Computed values

At the r2SCAN meta-GGA level, a Cu substitutional on Mg (Cu(Mg)) (site 2 of 3) in Mg2ZnO3 in P-6m2 (doped with 25% copper) shows a lattice parameter a of 3.496 Å, a unit-cell parameter c of 12.56 Å, an average nearest-neighbor distance at the 5-coordinate dopant site of 2.035 Å and an atomic volume change ΔΩ/Ω0 of -0.038 %.
In experiments on GeS (Pnma), the band gap is 1.6 eV (nanostructure, 60 layers, absorption edge). According to HSE06@PBE, a two-dimensional structure of alpha-GeS (layer number N = 1) has a calculated electronic band gap of 2.29 eV.
At the DFT (PBEsol) level, the (1 1 0) face of L10 CoPt (3.8-Å-thick slab) shows an electron work function of 5.29 eV.
At the DFT (PBE) level, TiAl3-type Pd3In in I4/mmm shows a calculated electronic band gap of 0.00 eV.
According to PW91, the (1 0 0) face of Ta2NbC3 in C2/m (13.3-Å-thick slab) (remark: doubtful: it includes the strain energy of another functional's geometry) has an E_surf of 1.54 J/m2.
According to DFT-LDA, WMoTe4 in Pmma has a harmonic mean of the directional hole effective masses of 1.330 m0, a modulus of rigidity (Hill average) of 40.62 GPa, a VRH-averaged elastic modulus E of 96.74 GPa and a Poisson's ratio (Voigt–Reuss–Hill average) of 0.191.
According to optB88-vdW, the (1 1 0) face of Ti4AgCu in P4/mmm (8.2-Å-thick slab) (remark: doubtful: it includes the strain energy of another functional's geometry) has an E_surf of 2.06 J/m2.
When SrHCl (P4/nmm) is measured, the volume is 19.50 Å³/atom (diffraction). According to PBEsol+D3, SrHCl in P4/nmm has an atomic volume of 18.3 Å³ per atom.
According to DFT (PBE), a Bi substitutional on Li (Bi(Li)) in LiPt2 in Fd-3m (doped with 12.5% bismuth) (remark: doubtful) has a density of states within about 0.4 eV of the Fermi energy of 0.373 states/eV per atom.
According to PET-OMAD-S (machine-learned potential), a two-dimensional structure of Ta3PtS8 (remark: doubtful: the cell and its end members may not have kept one structure) has an enthalpy of mixing from the two-dimensional end members TaS2 and PtS2 of the same structure type of 80.20 meV atom⁻¹.
According to r2SCAN meta-GGA, TaNbO4 in Pmmm has an atomic volume of 11.8 Å³ per atom.
According to DFT (PBEsol), NaLiTa2O6 in Cmmm has a harmonic mean of the directional hole effective masses of 1.674 m0.
At the PET-MAD-S 1.6 (machine-learned potential) level, GaAlSbAs in I212121 shows a K0 of 58 GPa.
According to PBE+SOC, a two-dimensional structure of BiSc3Se2TeS3 (remark: doubtful) has an E_vac − E_CBM of 5.10 eV.
According to PBE+D3(BJ), a sheet of BiSbTe3 in R3m (2 layers) has a cleaving energy of 0.47 J/m2.
According to DFT-LDA, SnGe7 in Pmm2 has a lattice parameter a of 4.049 Å, a unit cell dimension b of 13.26 Å and a unit-cell parameter c of 7.040 Å.
At the PET-OMAD-S (machine-learned potential) level, In2GaAlSb4 in Cm shows a K0 of 45 GPa.
At the HSE06 hybrid DFT level, Ge2BiSbTe5 in Cm (remark: doubtful: the gap is so narrow that the bands may be crossed or inverted) shows a calculated Eg (direct) of 0.401 eV.
According to RPBE, the (1 0 0) face of CaMnSi in P4/nmm (9.8-Å-thick slab) has an electron work function of 2.71 eV.
At the DFT (PBEsol) level, the (001) surface of LiAlO2 in P41212 (4.7 Å film) shows an IP of 6.12 eV.
When CdTe (P63mc) is measured, the band gap is 1.47 eV (film, UV-Vis absorption). According to HSE06@PBE, the (10-10) face of wurtzite CdTe (16.2-Å-thick slab) has a calculated electronic band gap of 1.69 eV.
Experiment gives undoped LiCl (rock-salt, Fm-3m) a band gap of 9.5 eV (approximate). At the r²SCAN+rVV10 level, a Zn substitutional on Li (Zn(Li)) in LiCl in Immm (+1.5% biaxial strain in the (110) plane, 1/27 doping) shows a calculated widest band gap in the vicinity of the Fermi level of 3.978 eV and a calculated ε(lowest unoccupied) − ε(highest occupied) of 0.795 eV.
According to HSE06@PBE, a (001) film of HfO2 (about 8 Å thick, with Zr for the outermost Hf) has an E_vac − E_CBM of 1.37 eV.
According to DFT (PBE), a thin (001)-oriented layer of SiO2 (ca. 9 Å thick) has a calculated electronic band gap of 3.58 eV.